Ba2MgB2O6 [C2/m] by PBEsol => volume per atom 12.2 Å³ per atom [observed: Ba2MgB2O6 (R-3m): volume 12.38 Å³/atom (diffraction)]
Y2ZnIn [Fm-3m] by r2SCAN => volume per atom 24.7 Å³ per atom
ScGaAl2N4 [P4mm] by PBEsol (remark: doubtful) => direction-averaged optical dielectric constant 9.641, average lattice thermal conductivity at room temperature 7.985 W/(m K), κL (⊥ c, 300 K) 9.011 W/(m K), c-axis component of the lattice thermal conductivity tensor at room temperature 5.932 W/(m K), directionally averaged lattice thermal conductivity at room temperature without isotope scattering 7.996 W/(m K), n_avg (long-wavelength limit, mean over directions) 3.105
TaVIr2O8 [Immm], (001) in-plane biaxial strain of -0.5% by HSE06 => magnetic moment 0.00 μB per atom
AgCuZnSiSe4 [I-4] by PBEsol => reciprocal of the direction-averaged inverse hole effective mass 0.240 mₑ
Cd3STe2 [Imm2], (001) in-plane biaxial strain of -1% by HSE06 => volume per atom 31.5 Å³ per atom
MgHf3C4 [Pm-3m] by HSE06 => D(E) averaged from about 0.2 eV below to about 0.2 eV above EF 0.442 states/eV per atom
TaPt2S3Se3 [P3m1], -2.4% strain along [1-100], no Poisson relaxation by r2SCAN+D3(BJ) => D(E) averaged from about 0.2 eV below to about 0.2 eV above EF 0.231 states/eV per atom, strain-induced change in total energy 6.141 meV/atom, uniaxial stress (tension positive) -4.083 GPa
ordered Si0.5Sn0.5 [P-6m2], under 1 GPa pressure by rMS-RPBEl => volume per atom 27.1 Å³ per atom
LiBa2CuP2 [P-6m2] by LDA (remark: doubtful: the gap is so narrow that the bands may be inverted) => me* 0.46 mₑ
PbGe2Si2 [Imm2] by r2SCAN => enthalpy of formation 0.20 eV per atom
ZnPbF6 [R-3], [1-100] axis strained uniaxially by +3% by G0W0+BSE => electron–hole binding energy of the lowest direct excitonic state 0.988 eV, refractive index n at 589 nm with electron-hole interaction 1.577
Zr2CuGe [P4/mmm], at the lattice parameters of Ti2CuGe by r2SCAN => frequency of the lowest Γ-point optical mode (negative values denote imaginary frequencies) 112.0 1/cm
TaCo2B2 [I4/mmm], (110) in-plane biaxial strain of -0.75% by LDA => D(E) averaged from about 0.2 eV below to about 0.2 eV above EF 0.576 states/eV per atom
PH2F3 [Cmcm], under 0.5 GPa pressure by PBEsol+D3 (remark: without LO-TO splitting) => ω_max(Γ) 2555 1/cm
YZn3Ru2 [Cmmm], on the lattice of YZn3Co2 by HSE06 => D(E) averaged from about 0.2 eV below to about 0.2 eV above EF 0.460 states/eV per atom
ZnSnBi2 [I-42d], -0.75% uniaxial strain along [001] by PET-OMat-S (machine-learned potential) (remark: without LO-TO splitting) => ω_max(Γ) 158 1/cm
BaMgAu2Zn [I-4m2] by MACE-MPA-0 (machine-learned potential) => frequency of the lowest Γ-point optical mode (negative values denote imaginary frequencies) 58.52 1/cm
NiSn2 [Fm-3m] by PBEsol => Debye temperature from elastic constants 254.4 K
Li3Tl2Br5 [C2/m], +1% biaxial strain in the (001) plane, other dimensions held by PBEsol => calculated lowest direct bandgap 3.197 eV
HfPSe [Immm] by HSE06 => calculated band gap 0.00 eV
CoNi5 [P4/mmm], [110] axis strained uniaxially by +0.8% by HSE03 (remark: doubtful: the cell isn't fully relaxed) => D(E) averaged from about 0.2 eV below to about 0.2 eV above EF 0.412 states/eV per atom, spin polarization near the Fermi level -48.02 %, maximum site-projected spin moment 2.227 μ_B, strain-induced change in total energy 2.298 meV/atom, uniaxial stress (tension positive) -0.651 GPa
B3PAsSb [Cm], [100] axis strained uniaxially by -1.6% by PBEsol (remark: without LO-TO splitting) => ω_max(Γ) 782 1/cm
Ga4AlSb2As3 [R3m] by PBEsol => enthalpy of formation -0.21 eV per atom